Computed values

TiGeSi (space group #43), spin-orbit: if heavy by r2SCAN meta-GGA → phonon-limited resistivity at 300 K along the most conductive direction (r2SCAN, with any spin-orbit correction) 12.30 uOhm cm, resistivity anisotropy ρ$_{max}$/ρ$_{min}$ (r2SCAN, with any spin-orbit correction) 1.14, Ziman resistivity ρ$_{e}$-ph at T = 77 K (r²SCAN plus SOC correction, if any) 1.25 uOhm cm, r2SCAN phonon-limited temperature coefficient of resistivity α at 300 K with any correction for spin-orbit coupling 0.398 % per K, Drude relaxation time at 300 K (r2SCAN, with any spin-orbit correction) 13.9 fs, plasma frequency ω$_{p}$ (r²SCAN, with any spin-orbit correction) 5.16 eV
Ti$_{3}$AlSi$_{3}$O$_{12}$N (space group #146) by r2SCAN meta-GGA → incompressibility 150 GPa
galena (PbS) (space group Fm-3m), (110) surface by r²SCAN+rVV10 → surface energy γ 0.47 J m⁻²
SnPd$_{2}$Mg (space group #225) by r²SCAN, from the optical spectrum → plasma frequency of the conduction electrons 7.56 eV
ScBiS$_{3}$ (space group #160) by r²SCAN+rVV10, harmonic → softest optical mode frequency at the Γ point (r2SCAN, negative for an unstable mode) 61 1/cm, highest Γ-point phonon frequency without LO-TO splitting (r2SCAN) 324 1/cm, lowest cell-doubling phonon frequency (r2SCAN, negative if imaginary) 19 1/cm, r²SCAN minimum phonon frequency (negative if imaginary, otherwise set to 0) 0 1/cm, highest phonon frequency calculated with r2SCAN 349 1/cm, phonon DOS centroid (r2SCAN) 188 1/cm
Hf$_{7}$CeO$_{16}$ (space group #2) by HSE06 hybrid DFT → net magnetic moment μ 0.00 μ_B/atom
AgSc$_{3}$N (space group #221) by r2SCAN meta-GGA → mass per unit volume 4.93 g/cc, energy above the convex hull of competing phases 26 meV/atom, atomization energy per atom 4.95 eV/atom, N(E$_{F}$) 0.70 per eV per atom
AcN (space group Fm-3m) by r²SCANh → theoretical min. direct gap 0.57 eV, mass per unit volume 9.47 g/cc
pyrite-type MnSe$_{2}$ by r²SCAN, at 300 K with vibrations → r2SCAN volume at 300 K including vibrational effects 22.18 Å3/atom [measured: volume 22.02 Å³/atom (diffraction)]
Cd$_{5}$Nb$_{3}$Ti$_{2}$ (space group #38) by r2SCAN meta-GGA → net magnetic moment μ 0.00 μ_B/atom
OF$_{7}$P (space group #12) by r²SCAN+rVV10 → mass per unit volume 2.55 g/cc, energy above the convex hull of competing phases 34 meV/atom, atomization energy per atom 3.29 eV/atom
Sn$_{2}$GaTa$_{5}$ (112) surface (space group #140) by r2SCAN meta-GGA → workfunction 4.04 eV
LiGa3SnP4 (space group P3m1), (0001) surface by r²SCAN+rVV10 → surface energy γ 0.43 J m⁻²
V$_{2}$Be$_{3}$O$_{8}$ (space group #81) by HSE06 hybrid DFT → theoretical min. direct gap 4.82 eV
Hf$_{3}$Ge (110) surface (space group #86) by r2SCAN meta-GGA → surface energy γ 1.88 J m⁻²
Ni3Sb (space group I4/mmm) by r2SCAN meta-GGA → ΔE$_{f}$ -0.10 eV/atom [measured: Ni3Sb (δ, Pmmn): formation enthalpy -75.3 kJ/mol, or -0.195 eV/atom]
SnHfS$_{3}$ (space group #62) by HSE06+D3 (remark: without LO-TO splitting) → highest optical phonon frequency at Γ 350 1/cm
Rb10Cu2Cd3Sn3Sb2 (space group Cmcm) by r2SCAN meta-GGA → atomic volume 39.7 Å3/atom
Li3P (space group P63/mmc) by r²SCAN+rVV10 → mass per unit volume 1.62 g/cc, energy above the convex hull of competing phases 68 meV/atom, atomization energy per atom 2.83 eV/atom [measured: Li3P (hexagonal, P63/mmc): density 1.43 g/cm³]
WVN$_{2}$ (space group #57) by r2SCAN meta-GGA (remark: the magnetic order is undecided) → net magnetic moment μ 0.00 μ_B/atom
BeCN$_{2}$ (space group #122) by r2SCAN meta-GGA → clamped-ion permittivity ε$_{∞}$ computed with the r2SCAN functional 3.54
Cr$_{2}$Nb$_{2}$C$_{3}$ (space group #12) by r2SCAN meta-GGA → modulus of elasticity in shear 152 GPa, tensile modulus 373 GPa
PdBe2 (space group P63/mmc) by r2SCAN meta-GGA → ΔE$_{f}$ -0.41 eV/atom
Zn$_{4}$MgTe$_{5}$ (space group #156) by G0W0 from r²SCAN, with spin-orbit coupling where it matters, at 300 K → p-type DOS effective mass m$_{d}$* at the G₀W₀ level 0.50 m_e